At the PET-MAD-S 1.6 (machine-learned potential) level, Au4AsF (P-43m) shows an E_form of 0.01 eV per atom.
At the SevenNet-l3i5+D3(BJ) (machine-learned potential) level, InGaP2 (P3m1) shows an E_form of -0.26 eV per atom.
At the PBEsol level, FeNi (Pm-3m) shows an E_form of 0.10 eV per atom.
According to PBE, GaAlTe3 (C2/m, #12) has an E_form of -0.29 eV per atom.
At the PBEsol level, InAl2N2As (Imm2) shows an E_form of -0.56 eV per atom.
At the PET-OMAD-S (machine-learned potential) level, HfZr3Si8 (Amm2) shows an E_form of -0.74 eV per atom.
According to PET-OMAD-S+D3(BJ) (machine-learned potential), epsilon-gallium selenide has an E_form of -0.52 eV per atom. In the lab, it shows a formation enthalpy of -159 kJ/mol (298 K).
According to PBEsol, cubic perovskite magnesium metastannate has an E_form of -1.56 eV per atom.